First-principles data

r2SCAN run on Mn5Ir [Amm2, orthorhombic] finished: calculated band gap = 0.00 eV
HSE06 run on C5H16NO5P [P-1] finished: calculated band gap = 7.13 eV
r2SCAN run on LaPt5Ga2 [Immm, orthorhombic] finished: calculated band gap = 0.00 eV
HSE06 run on C18H12N2O2 [P-1, triclinic] finished: calculated band gap = 1.81 eV; vs measured: C18H12N2O2 (P-1): optical gap 2.1 eV (film, UV-Vis absorption onset)